Simulation summary

| Crystal | Space group | System | Functional | Remark | Result | experiment |
|---|---|---|---|---|---|---|
| hcp rhodium | - | under 4.5 GPa | r2SCAN meta-GGA | - | volume 13.6 Å³ per atom | Rh (Fm-3m) at ambient pressure: volume = 13.75 Å³/atom (diffraction) |
| CuIn2Al3O8 | Cm | -1.6% biaxial strain in the (001) plane | DFT (PBE) | doubtful | density of states within about 0.4 eV of the Fermi level 0.114 states/eV per atom | - |